Calculated properties

Compound & Space group & Case & Theory & Remark & Result & expt. \\
\hline
monoclinic HfB2O5 & P21/c & - & PBE0 & - & energy of formation -2.94 eV/atom & - \\
filled skutterudite CeFe4P12 & - & - & PBE+U & - & volume 13.9 Å³/atom & - \\
filled skutterudite LaFe4Sb12 & - & - & r²SCANh & - & net moment 0.01 μB/atom & - \\
Cs3As & P63cm & - & MS2 & - & theoretical least direct gap 0.31 eV & - \\
AlVTe2O8 & P21/c & - & rVV10 & - & energy of formation -1.98 eV/atom & - \\
CaF2 & Fm-3m & - & revPBE & - & TO phonon at Γ 205 cm⁻¹ & zone-centre TO phonon = 257 cm⁻¹ (fluorite) \\
β-UO3 & P21 & - & r2SCAN & - & volume 15.4 Å³/atom & UO3 (Pm-3m): volume = 17.82 Å³/atom (diffraction) \\
rhombohedral NaYbS2 & R-3m & - & LAK & - & energy of formation -1.93 eV/atom & - \\
inverse spinel magnesium indium sulfide & Imma & - & vdW-DF-cx & - & volume 22.1 Å³/atom & MgIn2S4 (Fd-3m): volume = 21.80 Å³/atom (diffraction) \\
monoclinic Pb2O3 (lead sesquioxide) & P21/c & geometry: r2SCAN & HSE06 with spin-orbit coupling & - & theoretical least direct gap 2.14 eV & - \\
manganese metasilicate clinopyroxene & - & - & rev-vdW-DF2 & in its own antiferromagnetic order & net moment 0.00 μB/atom & - \\
gamma-CuTi-type TiAg & - & - & revTPSS & - & energy of formation -0.07 eV/atom & formation enthalpy = -0.01658 eV/atom (powder, direct synthesis calorimetry) \\
sinoite (disilicon dinitride oxide) & - & - & optB88-vdW & - & lattice constant a 8.929 Å; lattice constant b 5.508 Å; lattice constant c 4.878 Å & a = 8.871, b = 5.491, c = 4.85 Å (diffraction, on the paper's own axes) \\
Ag3PO4 & P-43n & on the r2SCAN structure & PBE0 & - & theoretical least direct gap 2.65 eV & - \\
AlAs (aluminum arsenide) & - & geometry: r2SCAN & HLE17 & - & theoretical least direct gap 2.38 eV & smallest direct gap = 2.9 eV (zinc blende, photoresponse of surface barrier contact) \\
BaZnOS & Cmcm & on the r2SCAN structure & r²SCANh & - & theoretical band gap 3.35 eV & band gap = 3.9 eV (powder, diffuse reflectance) \\